Crystal; Symmetry; System; Theory; Remark; Result; measured
Cd1 Pb2 S5 Sn2; No. 166; -; vdW-DF3-opt1; doubtful: it includes the strain energy of another functional's geometry; formation energy from the elements -0.61 eV/atom; -
Co2 Cs1 P2; No. 139; uniaxially strained by +1.6% along [001]; GAM; -; "DOS near EF (about ±0.2 eV) 0.641 states/eV per atom; E(ε) − E(0) 0.826 meV/atom; applied uniaxial stress (σ > 0 for tension) 1.038 GPa"; -
Cs1 Te3 V1; No. 20; -; DFT (PBEsol); -; formation energy from the elements -0.57 eV/atom; -
Mo1 N3 W2; No. 155; -; hybrid DFT (HSE06); -; formation energy from the elements -0.11 eV/atom; -
Ca1 Cl2 Cs2 I2; No. 139; uniaxially strained by -1.5% along [100]; hybrid DFT (HSE06); -; calculated smallest direct gap 5.417 eV; -
Ag1 Ba1 Sn3; No. 107; -; hybrid DFT (HSE06); -; formation energy from the elements -0.43 eV/atom; -
As5 B2 In3; No. 44; -; hybrid DFT (HSE06); -; electron effective mass m* 0.08 m_e; -
Cd3 S5 Se1 Zn3; No. 156; -; PBE0; -; calculated smallest direct gap 2.967 eV; -
2H-WSe2; P63/mmc; -2% uniaxial strain along [0001]; rev-vdW-DF2; -; volume 20.2 A^3/atom; unstrained WSe2 (P63/mmc): volume = 20.26 Å³/atom (diffraction)
Nb1 Te8 V1 W2; No. 44; -; r²SCAN+rVV10; -; mean separation ⟨d⟩ between niobium and its 6 closest neighbors 2.777 Å; -
InPO₄ (indium(III) phosphate); No. 216; -; rSCAN; doubtful; hole effective mass (harmonic mean over directions) 4.081 m_e; -
Al3 As1 P2; No. 44; -; PET-OMat-S (machine-learned potential); -; "Hill shear modulus 44.05 GPa; Hill Young's modulus EH 111.0 GPa; Poisson's ratio (Hill) 0.260; calculated Vickers hardness (empirical relation) 6.651 GPa; polycrystalline longitudinal sound velocity 6.993 km s⁻¹; transverse sound velocity vt of the polycrystalline aggregate 3.983 km s⁻¹"; -
Cs2CaCdBr6; Fm-3m; -; hybrid DFT (HSE06); -; calculated Eg 4.02 eV; -
As1 N1 O1; No. 24; -; DFT (r2SCAN); -; "ρ_calc 3.911 g cm⁻³; avg. NN distance rNN 1.744 Å; lattice constant a 4.789 Å; cell parameter along the b axis 5.092 Å; unit-cell edge length c 7.308 Å; average As-site bond length (4 nearest neighbors) 1.748 Å"; -
AlB4N5; I-4; -; DFT (r2SCAN); -; electron effective mass m* 0.40 m_e; -
Ru2W3C2N3; P-6m2; -; DFT (r2SCAN); -; "ρ_calc 13.37 g cm⁻³; avg. NN distance rNN 2.154 Å; lattice constant a 2.892 Å; unit-cell edge length c 14.05 Å; average Ru-site bond length (6 nearest neighbors) 2.195 Å"; -
Ba1 Ga4 La1; No. 191; -; DFT (PBEsol); -; bulk modulus B0 55 GPa; -
Nb1 Ru1 Zr1; No. 107; -; PET-MAD-S 1.6 (machine-learned potential); -; "elastic stiffness c44 89.80 GPa; Poisson's ratio (Hill) 0.262; polycrystalline longitudinal sound velocity 5.334 km s⁻¹; transverse sound velocity vt of the polycrystalline aggregate 3.028 km s⁻¹; elastic Debye temperature θD 383.3 K"; -
Ga1 Hf1 Ir1 Ru1; No. 216; -; DFT (LDA); -; lowest optical-branch frequency at the BZ center (negative for an imaginary mode) 172.2 cm^-1; -
ordered Cd₀.₅Zn₀.₅S₀.₂₅Te₀.₇₅; No. 25; -; PET-OMAD-S (machine-learned potential); -; "lowest optical-branch frequency at the BZ center (negative for an imaginary mode) 35.29 cm^-1; average lattice thermal conductivity at 300 K 4.312 W/m·K; Tr(κL)/3 at 300 K with zero isotopic mass variance 4.399 W/m·K"; -
Mg3CdS4; P-4m2; -; DFT (PBEsol); -; calculated Eg 2.51 eV; -
Cu3 Pt2; No. 166; +2.4% equibiaxial strain in (0001); DFT (LDA); -; volume 13.1 A^3/atom; -
SiGe; P-6m2; -0.5% biaxial strain in the (0001) plane; OFR2; -; "E(ε) − E(0) 1.177 meV/atom; avg. in-plane stress (+ = tension) -1.117 GPa"; -
LaRu2AsP; I4mm; -; DFT (LDA); -; formation energy from the elements -0.93 eV/atom; -